Calculated properties

| formula | symmetry | case | theory | volume [Å³/atom] | lab value |
|---|---|---|---|---|---|
| CaAg2SiTe4 | I-42m, tetragonal | - | DFT (PBEsol) | 31.8 | - |
| Tl4H2SeSBr2 | Pm, monoclinic | - | DFT (PBEsol) | 25.8 | - |
| Bi3Ca2 | C2/m, monoclinic | - | DFT (PBEsol) | 31.3 | - |
| K2TaBiO6 | Fm-3m | - | DFT (PBEsol) | 13.5 | - |
| Ni2RhZr3 | P4/mmm, tetragonal | - | HSE12s | 16.7 | - |
| GeSi7C2 | R3m, rhombohedral | at p = 6 GPa | HSE12s | 15.5 | - |
| Zr2Hf2O | P4/mmm, tetragonal | - | SCAN | 18.1 | - |
| AuSn2 | Pnnm | +3% biaxial strain in the (010) plane | HSE06 hybrid DFT | 26.2 | unstrained AuSn2 (Pbca): volume = 23.72 Å³/atom (diffraction) |